A neutral In vacancy in Ti3InO (Cmcm) (30-atom cell, from the pure elements) was studied in MACE-MPA-0 (machine-learned potential), where its energy of formation equals 2.04 eV.
rock-salt ScSe (Fm-3m, cubic) was studied in r2SCAN, where its density of states within about 0.4 eV of the Fermi energy equals 0.620 states/eV per atom.
AlVO₄ (P2/c, monoclinic) was studied in PBEsol+DMFT, where its maximum long-time d-shell magnetic moment in the paramagnetic phase equals 0.042 Bohr magnetons and its maximum equal-time d-shell moment equals 1.440 Bohr magnetons.
Within PBEsol, a substitutional arsenic impurity in Ni (on 1 of 27 sublattice sites) (remark: doubtful) is found to have a total magnetization of the cell of 14.37 Bohr magnetons.
Within BLYP, Mg₂La₃Cd (Amm2, orthorhombic) (remark: doubtful: it includes the strain energy of another functional's geometry) is found to have a mixing enthalpy with respect to I4/mmm MgLa₂ and I4/mmm MgCd₂ of -55.91 meV atom⁻¹.
Within SG4, the (001) Pd₈AuSn₂ surface (Immm, orthorhombic) (film thickness 17.9 Å) is found to have a vacuum work function of 4.72 eV.
A neutral K vacancy in KCu2BiCl6 (R-3) (40-atom cell, from the pure elements) was studied in PBEsol, where its energy of formation equals 3.48 eV.
Measurements on HgVO3 (P-1) find a = 3.592, b = 4.752, c = 8.588 Å (single crystal, single-crystal X-ray diffraction, on the paper's own axes). Within r2SCAN+D3(BJ), HgVO3 (P-1) is found to have a unit-cell parameter a of 3.568 Å, a b lattice parameter of 4.715 Å, a lattice parameter c of 8.618 Å, a mass per unit volume of 7.000 g/cc, an avg. NN distance rNN of 1.783 Å and a mean spacing of neighbouring layers of 4.049 Å.
Within r2SCAN+SOC, the (100) SrTe₂ surface (I4/mcm, tetragonal) (film thickness 10.4 Å) is found to have a CBM depth below vacuum of 3.64 eV.
Within WC, the (11-20) RbAlPH surface (P6₃mc, hexagonal) (film thickness 5.9 Å) is found to have a theoretical E_gap of 1.04 eV.
Copper at the gold position in Sc₃NiAu₂ (P4/mmm, tetragonal) (on 1 of 8 sublattice sites) was studied in BEEF-vdW, where its density of states within about 0.4 eV of the Fermi energy equals 0.841 states/eV per atom.
Within PBE0, InAlB2N4 (Pm) is found to have a theoretical largest energy gap near the Fermi level of 4.206 eV and a theoretical HOMO-LUMO energy gap ΔEHL of 4.206 eV.
Sulfur at the oxygen position (site 1 of 2) in Ir₂CuO₆ (P4₂/mnm, tetragonal) (on 1 of 24 sublattice sites) was studied in AM05, where its density of states within about 0.4 eV of the Fermi energy equals 0.665 states/eV per atom.
Within r2SCAN+D3(BJ), arsenic at the cadmium position in wurtz-stannite Ag₂CdSiS₄ (on 1 of 4 sublattice sites) is found to have a total magnetization of the cell of 1 Bohr magnetons and a highest spin magnetic moment among all atomic sites of 0.280 Bohr magnetons.
Within PBEsol, a neutral indium-on-niobium antisite in NbFe₂In (Fm-3m, cubic) (32 atoms/cell) is found to have a density of states within about 0.4 eV of the Fermi energy of 0.877 states/eV per atom.
Within PBEsol, the (100) BaMg₂AgZn surface (I4mm, tetragonal) (film thickness 9.1 Å) is found to have a density of states within about 0.2 eV of the Fermi energy of 0.598 states/eV per atom.